Within PET-OMat-S (machine-learned potential), a neutral C vacancy (site 2 of 3) in Si2CGe [Pm] (24-atom cell, from the pure elements) is found to have a defect formation energy of 0.35 eV. the Sc2Pt(001) surface [Pnma] (film 12.4 angstroms in thickness) was studied in DFT (PBE), where its work function φ equals 3.11 eV. In2Ga2AlP5 [Cm] was studied in DFT (PBEsol), where its calculated largest eigenvalue gap in the neighborhood of the Fermi level equals 1.333 eV and its calculated energy gap between occupied and unoccupied states equals 1.333 eV. ZrNb2 [Fmmm] was studied in DFT (PBE), where its average volume per atom equals 19.6 A^3/atom. Within DFT (PBEsol), the Cr2In(101) surface [I4/mmm] (film 8.6 angstroms in thickness) is found to have a surface energy per unit area of 1.95 J/m2. A 2D form of NbSnS4 [P2/m] (layer count 2) was studied in PBE+D3(BJ), where its mean nearest-neighbour (NN) spacing equals 2.475 angstrom, its vertical height h between the lowest and highest atoms equals 8.614 angstrom and its mean spacing of neighbouring layers equals 5.647 angstrom. the InBPAs(11-20) surface [P3m1] (film 5.6 angstroms in thickness) was studied in vdW-DF-C09, where its ionization potential (IP) equals 4.96 eV. Within HSE06@PBE, the BiTaO4(110) surface [I41/amd] (film 7.9 angstroms in thickness) is found to have a calculated band gap Eg of 4.36 eV. In experiments on bulk BiTaO4 (P-1), the band gap is 2.77 eV (powder, UV-visible diffuse reflectance). GeSiO4 [Cmmm] was studied in PBEsol+D3 (remark: doubtful: it includes the strain energy of another functional's geometry), where its formation energy per atom equals -2.30 eV atom⁻¹. WMo2ReSe8 [Pmm2] was studied in PBE+D3(BJ), where its density of electronic states g(E) within roughly 0.4 eV on either side of the Fermi level equals 0.226 states/eV per atom. Tl3AsSe2S [Cm] was studied in DFT (r2SCAN), where its average volume per atom equals 29.4 A^3/atom. Within optB88-vdW, the gamma′-Ni3Al(111) surface (film 8.1 angstroms in thickness) is found to have a work function φ of 4.72 eV. A 2D form of beta-InSe (thickness 1 layer) was studied in DFT (LDA), where its ionization potential (IP) equals 6.20 eV. Hg2MnReO6 [Fm-3m] was studied in DFT (PBE) (remark: not the ground state), where its net magnetization equals 0.40 μB per atom. The neutral vacancy (V_C) in C [Fd-3m] (periodic cell with 54 atoms) was studied in DFT (PBE), where its average outward breathing displacement of the defect's nearest neighbours equals 0.125 angstrom and its largest displacement of a host atom equals 0.125 angstrom. anatase (TiO2) was studied in DFT (PBEsol), where its average volume per atom equals 11.3 A^3/atom. When TiO2 (I41/amd) is measured, the volume is 12.01 Å³/atom (diffraction). Within DFT (r2SCAN), the AlCu(001) surface [C2/m] (film 21.6 angstroms in thickness) (remark: doubtful: it includes the strain energy of another functional's geometry) is found to have a surface energy per unit area of 1.15 J/m2. the HfTiGe2Si2(100) surface [C2] (film 4.4 angstroms in thickness) was studied in DFT (PBE), where its work function φ equals 4.25 eV. A 2D form of WSSe [Pm] (layer count 2) was studied in PBE+D3(BJ), where its mean nearest-neighbour (NN) spacing equals 2.452 angstrom, its vertical height h between the lowest and highest atoms equals 9.640 angstrom and its mean spacing of neighbouring layers equals 6.331 angstrom. Within PBE+D3(BJ), a 2D form of HfZr2S6 [C2/m] (thickness 1 layer) is found to have a mean nearest-neighbour (NN) spacing of 2.551 angstrom, a vertical height h between the lowest and highest atoms of 2.923 angstrom, a unit cell dimension a of 3.635 angstrom and a lattice parameter b of 18.88 angstrom. Ge3Sn3N8 [C2] was studied in hybrid DFT (HSE06), where its calculated largest eigenvalue gap in the neighborhood of the Fermi level equals 1.922 eV and its calculated energy gap between occupied and unoccupied states equals 1.922 eV. Within PBEsol+D3(BJ), a 2D form of Sb2Se2S is found to have a calculated band gap Eg of 1.03 eV. A neutral As monovacancy (V_As) in icosahedral boron arsenide (B6As) (56-atom simulation cell, As-rich chemical potentials) was studied in revPBE (remark: doubtful: it includes the strain energy of another functional's geometry), where its defect formation energy equals 5.28 eV. SrTiTe3 [P63/mmc] was studied in MACE-MPA-0 (machine-learned potential), where its formation energy per atom equals -0.97 eV atom⁻¹. Within DFT (r2SCAN), CdCl2 [R-3m] (remark: doubtful: it includes the strain energy of another functional's geometry) is found to have a formation energy per atom of -1.34 eV atom⁻¹. Experimentally, it has a formation enthalpy of -392 kJ/mol (trigonal). the InGaSb2(11-20) surface [P3m1] (film 4.5 angstroms in thickness) was studied in DFT (PBEsol), where its ionization potential (IP) equals 5.09 eV. Within vdW-DF-C09, the Al3P2As(100) surface [I-4m2] (film 7.9 angstroms in thickness) is found to have a calculated band gap Eg of 1.24 eV. Within PET-OMat-S (machine-learned potential), the (11-20) surface of Cd5S3SeTe [R3m] (6.4 Å film) is found to have a surface energy per unit area of 0.28 J/m2. A sheet of SnGeSe4 was studied in DFT (PBE), where its ionization potential (IP) equals 5.70 eV. Within rev-vdW-DF2, a 2D form of ZrBr [R-3m] (thickness 1 layer) is found to have a calculated band gap Eg of 0.00 eV. the Cs2ClBr(10-10) surface [R-3m] (film 4.4 angstroms in thickness) was studied in DFT (PBE), where its ionization potential (IP) equals 5.15 eV. Within SevenNet-l3i5 (machine-learned potential), the NiSi(010) surface [Pmmn] (film 8.2 angstroms in thickness) (remark: doubtful) is found to have a surface energy per unit area of 1.56 J/m2.